Computed values

With r2SCAN+rVV10, we obtain for TlSbSeS in P-1, #2 a ΔHf of -0.40 eV atom⁻¹.
With HSE06, we obtain for Pd15ReSe32 in P-1 a calculated electronic band gap of 0.00 eV.
As measured, PbS (Fm-3m) has a volume of 25.98 Å³/atom (200 K, diffraction). Calculations on PbS in Pnma with r2SCAN+rVV10 yield a volume per atom of 26.2 A^3/atom.
With HSE06, we obtain for RuCa3NaO6 in R-3c, #167 a calculated electronic band gap of 2.83 eV.
Calculations on MgAs2O4 in P42/mbc, #135 with r2SCAN yield a volume per atom of 14.0 A^3/atom.
Calculations on ZnTaO3 in P-1 with HSE06 yield a ΔHf of -2.17 eV atom⁻¹.
Calculations on Co2(AsO4)(OH) (cobalt(II) arsenate hydroxide) in Pnnm, #58 with r2SCAN+U yield a ΔHf of -1.39 eV atom⁻¹.
With HSE06, we obtain for Sr3WO6 (tristrontium tungstate) in R-3, #148 a calculated minimum vertical gap between the valence and conduction bands of 4.81 eV, a bandgap calculated with spin–orbit coupling (SOC) of 4.76 eV, a density of 5.65 g/cm3 and an energy above the convex hull of competing phases of -26 meV atom⁻¹.
With r2SCAN+rVV10, we obtain for Zn7Cd16Mg8CuSe32 in C2, #5 (remark: the magnetic order is undecided) a max. atomic moment of 0.38 μ_B, a saturation magnetic polarisation Js of 0.01 T and an E(lowest non-FM order) − E(FM) of 0.0 meV per magnetic atom.
Calculations on Y2O4 in C2/m, #12 with HSE06 yield a calculated minimum vertical gap between the valence and conduction bands of 5.91 eV and a bandgap calculated with spin–orbit coupling (SOC) of 5.74 eV.
With r2SCAN, we obtain for BeCd4Te5 in R3m, #160 a ΔHf of -0.49 eV atom⁻¹.
With r2SCAN, we obtain for PaDyO4 in P4/mmm, #123 (remark: 4f moments left out) a total magnetic moment per atom of 0.00 μ_B/atom.